| Crystal | Space group | Method | F ion's valence in the Hubbard-I limit | Energy to bring an electron from the filled bands into the f shell, in the Hubbard-I limit [eV] |
|---|---|---|---|---|
| O2 Pr2 Te1 | I4/mmm, #139 | the Hubbard-I limit (on PBEsol, with multiplets scaled to measurement) | 3 | 4.8 |